PET-MAD-S 1.6 (machine-learned potential) gives In6Ir [No. 123] (-1.5% biaxial strain in the (110) plane) a lowest optical phonon at the zone centre (negative if imaginary) of 31.94 cm⁻¹.
PET-OMat-S (machine-learned potential) predicts that Sr2HfS4 [I4/mmm] has an elastic constant C44 of 22.18 GPa, a Poisson's ratio (Hill average) of 0.296, a longitudinal speed of sound in a polycrystal of 4.757 km/s, a transverse speed of sound in a polycrystal of 2.559 km/s and an elastic Debye temperature of 286.9 K.
DFT (PBEsol) predicts that AlCTaTi [No. 186] has a resistivity at 300 K of 14.6 μΩ cm.
HSEsol predicts that CdF4Rb2 [No. 139] (-0.8% biaxial strain in the (001) plane) has a calculated smallest direct gap of 6.924 eV.
DFT (r2SCAN) predicts that Ba2LaO6Ru [No. 2] (+0.5% biaxial strain in the (100) plane) (remark: not the ground state; without LO-TO splitting) has a top optical phonon of 735 cm⁻¹.
MS2 gives NaScPb2O6 [R3] (remark: doubtful) a hole mass (harmonic mean over directions) of 3.058 m_e.
DFT (LDA) predicts that cubic O3W has a volume of 13.6 Å³ per atom. Experimentally, O3W (P21/c) has a volume of 13.24 Å³/atom (diffraction).
DFT (PBEsol) gives AlMg2Zn3 [No. 166] (+0.8% biaxial strain in the (0001) plane) a volume of 16.8 Å³ per atom.
r2SCAN+D3(BJ)-ATM gives Na [No. 229] (-2.25% biaxial strain in the (111) plane) (remark: doubtful: the k-mesh, or the interpolation on it, may be too coarse) a volume of 35.3 Å³ per atom. Experiment gives unstrained Na (Im-3m) a volume of 39.49 Å³/atom (293 K, diffraction).
hybrid DFT (HSE06) gives CoNZn3 [No. 123] a net moment of 0.21 μB per atom.
GW (G0W0@PBEsol) predicts that rock-salt NTi [No. 225] has a density of states within about 0.2 eV of the Fermi level of 0.392 states/eV per atom and a mean Fermi velocity of 7.680 10⁵ m/s.
DFT (r2SCAN) predicts that AgNiSn [No. 129] has a density of 8.967 g/cm³, a mean distance to the nearest neighbour of 2.643 Å, a lattice constant a of 4.134 Å, a lattice constant c of 6.183 Å and a mean distance from the Ag site to its 9 nearest neighbours of 2.831 Å.
DFT (PBEsol) predicts that MoTi2 [No. 123] has a volume of 15.8 Å³ per atom.
DFT (LDA) gives CsSrH2F [P4/mmm] (at 1.5 GPa) (remark: without LO-TO splitting) a top optical phonon of 1239 cm⁻¹.
DFT (LDA) gives CuLaY2 [No. 99] a calculated band gap of 0.00 eV.
DD-r2SCANH predicts that GeN8Si5 [No. 216] (at 2 GPa) has a calculated band gap of 5.51 eV.
hybrid DFT (HSE06) gives Ba3OSe4Si [No. 160] a calculated band gap of 3.58 eV.
DFT (r2SCAN) gives AlCoNiRh [No. 47] (remark: doubtful) a shear modulus (Hill average) of 77.26 GPa, a Young's modulus (Hill average) of 205.2 GPa, a Poisson's ratio (Hill average) of 0.328, a longitudinal speed of sound in a polycrystal of 6.004 km/s, a transverse speed of sound in a polycrystal of 3.040 km/s and an elastic Debye temperature of 439.6 K.
DFT (LDA) predicts that GeMn3Nb2 [No. 166] has a net moment of 0.46 μB per atom.
hybrid DFT (HSE06) predicts that BeMgTe4Zn2 [No. 160] (-1.6% biaxial strain in the (10-10) plane) (remark: without LO-TO splitting) has a top optical phonon of 487 cm⁻¹.
SCAN+rVV10 gives H5KNa4 [No. 166] a volume of 14.9 Å³ per atom.
DFT (r2SCAN) gives Hf4CoAl [I422] an energy of formation of -0.18 eV per atom.
DFT (LDA) gives Cl2I2Li3Na [No. 5] (remark: doubtful: it includes the strain energy of another functional's geometry) an energy of formation of -1.70 eV per atom.
TM gives AgNaSe [No. 67] (remark: doubtful: it relaxed to a cell whose proportions differ from the given one's by over 8%) a volume of 26.2 Å³ per atom.